Simulation summary

| crystal | symmetry | case | method | remark | result | experimental value |
|---|---|---|---|---|---|---|
| F6PtTl | No. 12 | - | rVV10 | doubtful: it relaxed to a cell whose proportions differ from the given one's by over 8%; without LO-TO splitting | highest-frequency Γ mode without LO–TO splitting 543 cm⁻¹ | - |
| CuPtAl2 | Pmmm | on the lattice of IrPtAl2 | DFT-LDA | - | calculated band-gap energy 0.00 eV | - |
| CoSn2 | No. 140 | under uniaxial strain of +3% in the [110] direction | HSE06 hybrid DFT | - | V/N 18.0 Å3/atom | unstrained CoSn2 (I4/mcm): volume = 18.42 Å³/atom (diffraction) |
| KAgTl2O2 | Cm | - | HSE06 hybrid DFT | - | calculated lowest direct band-gap energy E_dir 1.514 eV; hole conductivity effective mass (directional harmonic mean) 0.865 m₀ | - |
| CsRbV2N4 | F-43m | +1% uniaxial strain along [110] | DFT (PBEsol) | without LO-TO splitting | highest-frequency Γ mode without LO–TO splitting 1050 cm⁻¹ | - |
| Co2N | No. 58 | (001)-plane biaxial strain: +2.4% | r2SCAN+rVV10 | - | calculated band-gap energy 0.00 eV | - |
| AlN | No. 160 | P = 2.5 GPa | DFT (PBEsol) | - | softest optical mode frequency at q = 0 (negative if unstable) 136.3 cm⁻¹; average lattice thermal conductivity at 300 K 221.3 W/m·K; lattice thermal conductivity perpendicular to the c axis at 300 K 244.3 W/m·K; isotopically pure lattice thermal conductivity κ_pure at 300 K, averaged over x, y and z 221.6 W/m·K | AlN (P63mc) at ambient pressure: thermal conductivity = 285 W/(m K) (295 K); AlN (phase not stated) at ambient pressure: thermal conductivity = 185 W/(m K) (ceramic, sintered with 5% YF3, yttrium aluminate second phase) |
| C2SiSn5 | No. 160 | - | r2SCAN meta-GGA | - | softest optical mode frequency at q = 0 (negative if unstable) 24.24 cm⁻¹ | - |